{"compound": "RaPbF6", "space_group": "R-3", "method": "DFT-r2SCAN", "maximum zone-center phonon frequency without the nonanalytic correction [cm^-1]": 511, "Raman shift of the most intense peak [cm^-1]": 511, "dS/dΩ of the strongest Raman line with ω > 50 cm⁻¹ [10⁻⁹ per cm and steradian]": 222.9, "Raman efficiency summed over all non-longitudinal modes above 50 cm⁻¹ [10⁻⁹ per cm and steradian]": 349.8, "contribution of the strongest Raman mode to the total peak area above 50 cm⁻¹ (without longitudinal optical modes) [%]": 64}
{"compound": "TiTaH4", "space_group": "P4/mmm", "method": "DFT-r2SCAN", "maximum zone-center phonon frequency without the nonanalytic correction [cm^-1]": 1399, "frequency of the lowest-lying optical mode [cm^-1]": 177, "frequency of H vibrating in phase with its periodic images [cm^-1]": 1260}
{"compound": "Rb3AgPdO4", "space_group": "Cmcm", "method": "DFT-r2SCAN", "maximum zone-center phonon frequency without the nonanalytic correction [cm^-1]": 576, "wavenumber of the most intense infrared absorption band [cm^-1]": 480, "ratio of strongest-line to total infrared intensity (I_max/I_tot) [%]": 46, "summed intensity of all IR-active modes per unit volume [km/mol per Å³]": 16.97}
{"compound": "LuI2Br", "space_group": "C2/m", "method": "r2SCAN+rVV10", "maximum zone-center phonon frequency without the nonanalytic correction [cm^-1]": 172, "position of the strongest Raman peak between 120 and 400 cm⁻¹ [cm^-1]": 131, "Raman scattering efficiency of the strongest peak in the 120–400 cm⁻¹ range [10⁻⁹ per cm and steradian]": 259.1, "combined scattering efficiency of all Raman peaks from 120 to 400 cm⁻¹ (longitudinal optical phonons omitted) [10⁻⁹ per cm and steradian]": 317.9, "area of the dominant Raman band in the 120–400 cm⁻¹ window normalised to the whole-spectrum area [%]": 34}
{"compound": "potassium aluminum molybdate", "space_group": "R-3", "method": "DFT-r2SCAN", "maximum zone-center phonon frequency without the nonanalytic correction [cm^-1]": 960, "position of the strongest Raman peak between 120 and 400 cm⁻¹ [cm^-1]": 397, "Raman scattering efficiency of the strongest peak in the 120–400 cm⁻¹ range [10⁻⁹ per cm and steradian]": 117.6, "combined scattering efficiency of all Raman peaks from 120 to 400 cm⁻¹ (longitudinal optical phonons omitted) [10⁻⁹ per cm and steradian]": 305.7, "area of the dominant Raman band in the 120–400 cm⁻¹ window normalised to the whole-spectrum area [%]": 19, "lab value": "KAlMo2O8 (P-3m1): highest zone-centre phonon = 1003 cm⁻¹ (powder, 295 K, Raman spectroscopy)"}
{"compound": "AlSeCl", "space_group": "P21/m", "method": "r2SCAN+rVV10", "maximum zone-center phonon frequency without the nonanalytic correction [cm^-1]": 580, "position of the strongest Raman peak between 120 and 400 cm⁻¹ [cm^-1]": 237, "Raman scattering efficiency of the strongest peak in the 120–400 cm⁻¹ range [10⁻⁹ per cm and steradian]": 653.2, "combined scattering efficiency of all Raman peaks from 120 to 400 cm⁻¹ (longitudinal optical phonons omitted) [10⁻⁹ per cm and steradian]": 878.2, "area of the dominant Raman band in the 120–400 cm⁻¹ window normalised to the whole-spectrum area [%]": 60}
{"compound": "CsAsCl6", "space_group": "P1", "method": "r2SCAN+rVV10", "maximum zone-center phonon frequency without the nonanalytic correction [cm^-1]": 378, "Raman scattering efficiency of the strongest peak in the 120–400 cm⁻¹ range [10⁻⁹ per cm and steradian]": 642.3, "combined scattering efficiency of all Raman peaks from 120 to 400 cm⁻¹ (longitudinal optical phonons omitted) [10⁻⁹ per cm and steradian]": 2082.3, "area of the dominant Raman band in the 120–400 cm⁻¹ window normalised to the whole-spectrum area [%]": 16}
{"compound": "SrZn2N2", "space_group": "P-3m1", "method": "r2SCAN+rVV10", "maximum zone-center phonon frequency without the nonanalytic correction [cm^-1]": 476, "Raman shift of the most intense peak [cm^-1]": 476, "dS/dΩ of the strongest Raman line with ω > 50 cm⁻¹ [10⁻⁹ per cm and steradian]": 311.5, "Raman efficiency summed over all non-longitudinal modes above 50 cm⁻¹ [10⁻⁹ per cm and steradian]": 675.3, "area fraction of the strongest peak in the Raman spectrum [%]": 46}
{"compound": "CsPO2S", "space_group": "P-1", "method": "r2SCAN+rVV10", "maximum zone-center phonon frequency without the nonanalytic correction [cm^-1]": 1217, "Raman scattering efficiency of the strongest peak in the 120–400 cm⁻¹ range [10⁻⁹ per cm and steradian]": 24.5, "combined scattering efficiency of all Raman peaks from 120 to 400 cm⁻¹ (longitudinal optical phonons omitted) [10⁻⁹ per cm and steradian]": 156.9, "area of the dominant Raman band in the 120–400 cm⁻¹ window normalised to the whole-spectrum area [%]": 6}
{"compound": "Li4BaCu2", "space_group": "P4/mmm", "method": "DFT-r2SCAN", "maximum zone-center phonon frequency without the nonanalytic correction [cm^-1]": 428, "frequency of the lowest-lying optical mode [cm^-1]": 4, "frequency of Ba vibrating in phase with its periodic images [cm^-1]": 37}
{"compound": "trigonal Na4Ti5O12", "method": "DFT-r2SCAN", "maximum zone-center phonon frequency without the nonanalytic correction [cm^-1]": 911, "position of the strongest Raman peak between 120 and 400 cm⁻¹ [cm^-1]": 305, "Raman scattering efficiency of the strongest peak in the 120–400 cm⁻¹ range [10⁻⁹ per cm and steradian]": 208.4, "combined scattering efficiency of all Raman peaks from 120 to 400 cm⁻¹ (longitudinal optical phonons omitted) [10⁻⁹ per cm and steradian]": 999.1, "area of the dominant Raman band in the 120–400 cm⁻¹ window normalised to the whole-spectrum area [%]": 10}
{"compound": "germanium disulfide", "space_group": "Ibam", "method": "r2SCAN+rVV10", "maximum zone-center phonon frequency without the nonanalytic correction [cm^-1]": 455, "Raman shift of the most intense peak [cm^-1]": 392, "dS/dΩ of the strongest Raman line with ω > 50 cm⁻¹ [10⁻⁹ per cm and steradian]": 2006.0, "Raman efficiency summed over all non-longitudinal modes above 50 cm⁻¹ [10⁻⁹ per cm and steradian]": 3659.7, "contribution of the strongest Raman mode to the total peak area above 50 cm⁻¹ (without longitudinal optical modes) [%]": 55}
{"compound": "Li7BaZn", "space_group": "P4/mmm", "method": "DFT-r2SCAN", "maximum zone-center phonon frequency without the nonanalytic correction [cm^-1]": 373, "frequency of the lowest-lying optical mode [cm^-1]": 33, "frequency of Ba vibrating in phase with its periodic images [cm^-1]": 56}
{"compound": "tetragonal hafnium dihydride", "method": "DFT-r2SCAN", "maximum zone-center phonon frequency without the nonanalytic correction [cm^-1]": 1413, "frequency of the lowest-lying optical mode [cm^-1]": 1022, "partial-Hessian vibrational wavenumber of H (other atoms frozen) [cm^-1]": 1191}
{"compound": "buetschliite (K2Ca(CO3)2)", "method": "DFT-r2SCAN", "maximum zone-center phonon frequency without the nonanalytic correction [cm^-1]": 1432, "position of the strongest Raman peak between 120 and 400 cm⁻¹ [cm^-1]": 227, "Raman scattering efficiency of the strongest peak in the 120–400 cm⁻¹ range [10⁻⁹ per cm and steradian]": 34.0, "combined scattering efficiency of all Raman peaks from 120 to 400 cm⁻¹ (longitudinal optical phonons omitted) [10⁻⁹ per cm and steradian]": 57.9, "area of the dominant Raman band in the 120–400 cm⁻¹ window normalised to the whole-spectrum area [%]": 15, "lab value": "highest zone-centre phonon = 1401 cm⁻¹ (Raman spectroscopy)"}
{"compound": "HfTiH3", "space_group": "R3m", "method": "DFT-r2SCAN", "maximum zone-center phonon frequency without the nonanalytic correction [cm^-1]": 1366, "frequency of the lowest-lying optical mode [cm^-1]": 128, "frequency of H vibrating in phase with its periodic images [cm^-1]": 1207}
{"compound": "ilmenite lithium niobate", "method": "DFT-r2SCAN", "maximum zone-center phonon frequency without the nonanalytic correction [cm^-1]": 789, "position of the strongest Raman peak between 120 and 400 cm⁻¹ [cm^-1]": 270, "Raman scattering efficiency of the strongest peak in the 120–400 cm⁻¹ range [10⁻⁹ per cm and steradian]": 133.1, "combined scattering efficiency of all Raman peaks from 120 to 400 cm⁻¹ (longitudinal optical phonons omitted) [10⁻⁹ per cm and steradian]": 390.4, "area of the dominant Raman band in the 120–400 cm⁻¹ window normalised to the whole-spectrum area [%]": 11, "lab value": "highest zone-centre phonon = 738 cm⁻¹ (powder, Raman scattering)"}
{"compound": "NaBaCoH6", "space_group": "F-43m", "method": "DFT-r2SCAN", "maximum zone-center phonon frequency without the nonanalytic correction [cm^-1]": 1801, "wavenumber of the most intense infrared absorption band [cm^-1]": 1599, "ratio of strongest-line to total infrared intensity (I_max/I_tot) [%]": 84, "IR intensity of the strongest mode [km/mol per formula unit]": 5194, "summed intensity of all IR-active modes per unit volume [km/mol per Å³]": 56.76}
{"compound": "Rb2LiVO4", "space_group": "Cmc2_1", "method": "DFT-r2SCAN", "maximum zone-center phonon frequency without the nonanalytic correction [cm^-1]": 888, "Raman shift of the most intense peak [cm^-1]": 857, "dS/dΩ of the strongest Raman line with ω > 50 cm⁻¹ [10⁻⁹ per cm and steradian]": 75.5, "Raman efficiency summed over all non-longitudinal modes above 50 cm⁻¹ [10⁻⁹ per cm and steradian]": 247.1, "contribution of the strongest Raman mode to the total peak area above 50 cm⁻¹ (without longitudinal optical modes) [%]": 31}
{"compound": "tellurium tetrafluoride", "space_group": "P2_12_12_1", "method": "DFT-r2SCAN", "maximum zone-center phonon frequency without the nonanalytic correction [cm^-1]": 673, "position of the strongest Raman peak between 120 and 400 cm⁻¹ [cm^-1]": 202, "Raman scattering efficiency of the strongest peak in the 120–400 cm⁻¹ range [10⁻⁹ per cm and steradian]": 19.6, "combined scattering efficiency of all Raman peaks from 120 to 400 cm⁻¹ (longitudinal optical phonons omitted) [10⁻⁹ per cm and steradian]": 80.4, "area of the dominant Raman band in the 120–400 cm⁻¹ window normalised to the whole-spectrum area [%]": 3}
{"compound": "YThPb6", "space_group": "Fm-3m", "method": "DFT-r2SCAN", "maximum zone-center phonon frequency without the nonanalytic correction [cm^-1]": 112, "frequency of the lowest-lying optical mode [cm^-1]": 42, "frequency of Y vibrating in phase with its periodic images [cm^-1]": 94}
{"compound": "Tl2SrF4", "space_group": "P-3m1", "method": "DFT-r2SCAN", "maximum zone-center phonon frequency without the nonanalytic correction [cm^-1]": 319, "position of the strongest Raman peak between 120 and 400 cm⁻¹ [cm^-1]": 183, "Raman scattering efficiency of the strongest peak in the 120–400 cm⁻¹ range [10⁻⁹ per cm and steradian]": 42.0, "combined scattering efficiency of all Raman peaks from 120 to 400 cm⁻¹ (longitudinal optical phonons omitted) [10⁻⁹ per cm and steradian]": 88.1, "area of the dominant Raman band in the 120–400 cm⁻¹ window normalised to the whole-spectrum area [%]": 24}
{"compound": "RbNaPdO2", "space_group": "P21/m", "method": "DFT-r2SCAN", "maximum zone-center phonon frequency without the nonanalytic correction [cm^-1]": 528, "wavenumber of the most intense infrared absorption band [cm^-1]": 462, "ratio of strongest-line to total infrared intensity (I_max/I_tot) [%]": 44, "IR intensity of the strongest mode [km/mol per formula unit]": 885, "summed intensity of all IR-active modes per unit volume [km/mol per Å³]": 26.22}
{"compound": "MgAlSi", "space_group": "Pnma", "method": "DFT-r2SCAN", "maximum zone-center phonon frequency without the nonanalytic correction [cm^-1]": 360, "frequency of the lowest-lying optical mode [cm^-1]": 126, "root-mean-square vibrational frequency [cm^-1]": 235}
{"compound": "NaLaRhH5", "space_group": "P4/nmm", "method": "DFT-r2SCAN", "maximum zone-center phonon frequency without the nonanalytic correction [cm^-1]": 1845, "wavenumber of the most intense infrared absorption band [cm^-1]": 1545, "ratio of strongest-line to total infrared intensity (I_max/I_tot) [%]": 48, "IR intensity of the strongest mode [km/mol per formula unit]": 3108, "summed intensity of all IR-active modes per unit volume [km/mol per Å³]": 63.66}
{"compound": "C14 CrBe2", "method": "DFT-r2SCAN", "maximum zone-center phonon frequency without the nonanalytic correction [cm^-1]": 797, "frequency of the lowest-lying optical mode [cm^-1]": 215, "root-mean-square vibrational frequency [cm^-1]": 476}
{"compound": "ErRu2P2", "space_group": "I4/mmm", "method": "DFT-r2SCAN", "maximum zone-center phonon frequency without the nonanalytic correction [cm^-1]": 443, "frequency of the lowest-lying optical mode [cm^-1]": 100, "root-mean-square vibrational frequency [cm^-1]": 248}
{"compound": "Li2ScIn", "space_group": "Fm-3m", "method": "r2SCAN+rVV10", "maximum zone-center phonon frequency without the nonanalytic correction [cm^-1]": 395, "frequency of the lowest-lying optical mode [cm^-1]": 151, "frequency of Sc vibrating in phase with its periodic images [cm^-1]": 177}
{"compound": "NaGdNiH6", "space_group": "F-43m", "method": "DFT-r2SCAN", "maximum zone-center phonon frequency without the nonanalytic correction [cm^-1]": 1449, "frequency of the lowest-lying optical mode [cm^-1]": 163, "frequency of H vibrating in phase with its periodic images [cm^-1]": 1020}
{"compound": "K2Mg(SeO3)2", "space_group": "R-3m", "method": "DFT-r2SCAN", "maximum zone-center phonon frequency without the nonanalytic correction [cm^-1]": 825, "position of the strongest Raman peak between 700 and 1400 cm⁻¹ [cm^-1]": 825, "Raman scattering efficiency of the strongest peak in the 700–1400 cm⁻¹ range [10⁻⁹ per cm and steradian]": 214.1, "combined scattering efficiency of all Raman peaks from 700 to 1400 cm⁻¹ (longitudinal optical phonons omitted) [10⁻⁹ per cm and steradian]": 276.1, "area of the dominant Raman band in the 700–1400 cm⁻¹ window normalised to the whole-spectrum area [%]": 59}
{"compound": "K2Zn2AlAs3", "space_group": "Pm", "method": "DFT-r2SCAN", "maximum zone-center phonon frequency without the nonanalytic correction [cm^-1]": 357}
{"compound": "MoO3·H2O", "space_group": "P2_1/c", "system": "window: 120 400", "method": "r2SCAN+rVV10", "maximum zone-center phonon frequency without the nonanalytic correction [cm^-1]": 3549}